DFT results

Crystal  Symmetry  System  Functional  Remark  Result  measured
CsCu2Br3  Cmcm, no. 63  on the lattice of CsCu2Cl3  revTPSS  -  hole mass (harmonic mean over directions) 1.612 m_e  -
NbZrN2  P-6m2, no. 187  -  DFT-PBEsol  -  volume 11.0 Å³ per atom  -
Zn3In2S6  P3m1, no. 156  +2.4% biaxial strain in the (0001) plane  r2SCAN+D4  -  energy relative to the unstrained cell 8.977 meV/atom; mean in-plane stress, positive in tension 2.673 GPa  -
Ga6PAs5  P3m1  -  DFT-r2SCAN  -  mean electron mass 0.14 electron masses  -
Au5CuSn6  P-3m1, no. 164  -0.8% biaxial strain in the (0001) plane  DFT-r2SCAN  -  volume 22.0 Å³ per atom  -
Pb2SnTiO6  P4/mmm, no. 123  -  DFT-r2SCAN  -  computed smallest direct gap 2.182 eV  -
CsCl-type TiRu  -  at 4.5 GPa  DFT (LDA)  -  density of states within about 0.2 eV of the Fermi level 0.274 states/eV per atom; mean Fermi velocity 7.019 10⁵ m/s; Drude plasma energy (mean over directions) 5.321 eV; resistivity times mean free path, ρλ (mean over directions) 13.15 10⁻¹⁶ Ω m²  -
Al4Te2SeS  P3m1, no. 156  -  PBE+D4  -  computed band gap 0.95 eV  -
Co2NiSi6  P-3m1  -  DFT-PBE  -  lattice constant a 3.800 Å; lattice constant c 9.369 Å; density 4.891 g/cm³; mean distance to the nearest neighbour 2.310 Å  -
TaVWN3  Amm2, no. 38  +2.4% uniaxial strain along [001]  DFT-r2SCAN  -  longest distance from Ta to its first shell of neighbours 2.194 Å; mean transverse strain -0.461 %  -
alpha-quartz GeO2  P3221  -  DFT-HSE06  -  computed band gap 5.10 eV  band gap 6.6 eV (hexagonal, quartz type)
ScCd4  I4/m, no. 87  -  DFT-PBEsol  -  energy of formation -0.13 eV per atom  -
sphalerite (zinc sulfide)  -  -0.8% uniaxial strain along [001]  PET-OMAD-S (machine-learned potential)  without LO-TO splitting  top optical phonon 279 cm⁻¹  unstrained ZnS (F-43m): highest zone-centre phonon 276.9 cm⁻¹ (inelastic neutron scattering at room temperature)
RbNaLi2O2  Pmn2_1, no. 31  -1.2% uniaxial strain along [001]  DFT-PBEsol  -  hole mass (harmonic mean over directions) 1.789 m_e; energy relative to the unstrained cell 0.335 meV/atom; uniaxial stress, positive in tension -0.333 GPa  -
aluminum tantalate (AlTaO4)  P-4m2, no. 115  -  DFT-PBEsol  -  energy of formation -2.84 eV per atom  -
HfZrMo2O8  C222, no. 21  -  DFT-PBE  -  volume 13.7 Å³ per atom  -